r2SCAN meta-GGA gives YFe11B (space group P4/nmm) an atomic volume of 12 Å^3/atom.

HSE06 hybrid DFT gives HfTi3O8 (space group P2/c) an atomic volume of 11 Å^3/atom.

In experiments on FeCr2O4 (Fd-3m), the saturation moment per atom is 0.1143 μB (powder). r2SCAN+U gives FeCr2O4 (space group Cmcm) a max. atomic moment of 3.46 μ_B, a volume magnetization μ0M of 0.00 T and a magnetic energy difference ΔE = E_other − EFM (lowest-energy other order) of -29 meV per magnetic atom.

r2SCAN+rVV10 predicts that the (21-31) surface of TeO3 (space group R-3c) (remark: about 2.5 eV more on a face of like energy) has an ionisation potential from a semi-local functional of 7.69 eV and a semilocal electron affinity χ = E_vac − EC of 5.61 eV.

r2SCAN+rVV10 predicts that NaBa2LaPt2Zn2C12 (space group P-3m1) has an atomic volume of 15 Å^3/atom.

r2SCAN meta-GGA gives MgIrB (space group P6_222) a ΔEf of -0.5 eV per atom.

GGA-PBEsol gives Li2Ni2Ga2Si(0001) (space group R-3m) (NM calculation) a surface energy per unit area of 0.7 J/m².

r2SCAN meta-GGA gives TiMoAl2Si2 (space group Amm2) a G-modulus of 104 GPa and a modulus of elasticity in tension of 253 GPa.

r2SCAN meta-GGA gives La2Y3Si3C(20-21) (space group P6_3/mcm) a surface energy per unit area of 0.9 J/m².

r2SCAN+U gives ScMoO2 (space group C2/c) a calculated smallest direct gap of 0.58 eV.

r2SCAN meta-GGA predicts that Re3Ir4 (space group P63/m) has a bulk modulus K of 396 GPa.

In the lab, InAs (F-43m) shows a work function of 4.9 eV (single crystal, (110) face, cleaved facet). r2SCAN meta-GGA gives rocksalt InAs(110) a WF of 4.5 eV.

r2SCAN+rVV10 predicts that the (310) surface of Y5Ag2Sb (space group I4/mcm) has a WF of 3.3 eV.

r2SCAN meta-GGA gives Mg6Zn5In2Sb2O18F2 (space group I-4) a net spin moment of 0.0 μ_B/atom.

r2SCAN+rVV10 gives CuBe2InTe4(101) (space group I-42m) a surface energy per unit area of 0.6 J/m².

r2SCAN+rVV10 predicts that KLaTe2(10-14) (space group R-3m) has a surface energy per unit area of 0.4 J/m².